Simulation summary

Task: estimate the PET-OMat-S (machine-learned potential) result for Ca₃Mg₃Ag₅Au (Cm).
Answer: polycrystalline shear modulus in the Voigt-Reuss-Hill approximation 17.06 GPa, E_VRH 43.82 GPa, frequency of the highest optical mode at Γ in the computed cell 234.9 cm-1, energy relative to the composition-weighted average of CaMgAu₂ and CaMgAg₂ in their R3̄m forms -5.597 meV atom⁻¹, VRH Poisson's ratio 0.285 and polycrystalline P-wave velocity 3.185 km s⁻¹

Task: estimate the hybrid DFT (HSE06) result for WPtRu (P4/nmm).
Answer: mean density of states in a window of roughly ±0.2 eV centred on E_F 0.456 states/eV per atom

Task: estimate the PET-OMat-S (machine-learned potential) result for Ta₂V₂WFe (P4mm).
Answer: polycrystalline shear modulus in the Voigt-Reuss-Hill approximation 63.52 GPa, E_VRH 172.8 GPa, elastic modulus C11 306.0 GPa, elastic modulus C12 163.5 GPa, elastic modulus C13 151.2 GPa and elastic modulus C33 310.3 GPa

Q: What does GFN1-xTB (tight binding) give for Ti₄ZrN₄ (I4/m) (-3% biaxial strain in the (001) plane)?
A: The strain energy is 17.06 meV atom⁻¹ and the mean in-plane stress (negative in compression) is -9.940 GPa.

Task: estimate the DFT (LDA) result for B19 TiAu martensite (-1% biaxial strain in the (100) plane).
Answer: mean density of states in a window of roughly ±0.2 eV centred on E_F 1.207 states/eV per atom, average electron speed at the Fermi level 2.700 10⁵ m/s, spin polarisation in the vicinity of the Fermi level 1.90 % and maximum local spin moment 0.091 μ_B
When TiAu (Pmma) is measured, the ordered moment is 0.15 μB (for Ti, at 2 K, by neutron diffraction, on a polycrystal).

Task: estimate the DFT (r2SCAN) result for Li₃VS₃Se (R3m).
Answer: conduction-band effective mass 2.22 m0

Q: What does hybrid DFT (HSE06) give for Hg4MnSe2Te3 (Imm2) (remark: not the ground state)?
A: The maximum local spin moment is 4.646 μ_B.

Task: estimate the hybrid DFT (HSE06) result for SnH4 (C2/c) (at 8 GPa).
Answer: computed energy gap 3.7 eV

Task: estimate the DFT (r2SCAN) result for HfTiB4 (Pmmm).
Answer: V/N 9 Å³ per atom

Q: What does PET-OMat-S (machine-learned potential) give for TiGaSb (P4/nmm) (remark: without LO-TO splitting)?
A: The highest-frequency Γ mode without LO–TO splitting is 249 cm-1.

Task: estimate the DFT-PBEsol result for Y₆In₂GaP₃ (C2/m).
Answer: bulk elastic modulus 67 GPa

Q: What does OFR2 give for Ti₂AlC (R3̄m)?
A: The mean density of states in a window of roughly ±0.2 eV centred on E_F is 0.357 states/eV per atom and the average electron speed at the Fermi level is 4.020 10⁵ m/s.

Q: What does PET-OMat-S (machine-learned potential) give for Pd₅Sn₇ (I4mm) (-4.5% uniaxial strain along [100])?
A: The V/N is 21 Å³ per atom.

Task: estimate the DFT (r2SCAN) result for HZO (P4̄m2) (remark: doubtful: two programs disagree under PBEsol).
Answer: isotropic average of the lattice thermal conductivity tensor at 300 K 3.774 W/mK, phonon thermal conductivity κ_ph in the plane normal to c at 300 K 4.105 W/mK and lattice thermal conductivity (κ_xx + κ_yy + κ_zz)/3 at 300 K with one isotope per element 3.779 W/mK

Task: estimate the OFR2 result for Y₂Pd₂Ge (Immm).
Answer: computed energy gap 0.0 eV

Task: estimate the OFR2 result for FePt2Ni (P4/mmm).
Answer: net magnetic moment μ 1.2 μB/atom

Q: What does vdW-DF-cx give for Ti₃Sn (Pm3̄m) (+0.5% uniaxial strain along [111])?
A: The lowest ω_opt(Γ) (< 0 if imaginary) is 163.1 cm-1.

Q: What does DFT (LDA) give for Pt₄GeSi (P4/mmm)?
A: The V/N is 16 Å³ per atom.

Q: What does DFT-PBEsol give for CoSn₄ (Ccce) (on the lattice of AuSn4)?
A: The lowest ω_opt(Γ) (< 0 if imaginary) is 26.40 cm-1.

Task: estimate the MACE-MPA-0+D3(BJ) (machine-learned potential) result for KNaTa₂O₆ (Fm3̄m).
Answer: V/N 13 Å³ per atom

Q: What does hybrid DFT (HSE06) give for Cd2AsCl (I-42d) (remark: without LO-TO splitting)?
A: The highest-frequency Γ mode without LO–TO splitting is 246 cm-1.

Task: estimate the DFT-PBEsol result for Nb₄W (I4/m) (-0.75% biaxial strain in the (001) plane) (remark: without LO-TO splitting).
Answer: highest-frequency Γ mode without LO–TO splitting 230 cm-1

Q: What does PBEsol on HSE06 bands+SOC give for cubic aluminum nitride (F4̄3m) (-1% uniaxial strain along [111])?
A: The μ_n (directional avg., T = 300 K) is 628.2 cm² V⁻¹ s⁻¹, the longitudinal electron mobility (parallel to stress, 300 K) is 596.2 cm² V⁻¹ s⁻¹, the average electron mobility perpendicular to the stress at 300 K is 644.2 cm² V⁻¹ s⁻¹, the orientation-averaged mobility of holes at 300 K is 40.12 cm² V⁻¹ s⁻¹, the hole mobility along the stress direction at 300 K is 90.25 cm² V⁻¹ s⁻¹ and the mean hole mobility transverse to the applied stress at 300 K is 15.06 cm² V⁻¹ s⁻¹.
Experimentally, unstrained AlN (P63mc) has an electron mobility of 426 cm²/(V s). Experimentally, unstrained AlN (wurtzite, P63mc) has a hole mobility of 14 cm²/(V s) (300 K, intrinsic).

Q: What does DFT-PBEsol give for CdN₆ (C2) (remark: doubtful)?
A: The directionally averaged hole effective mass (harmonic mean) is 2.799 m0.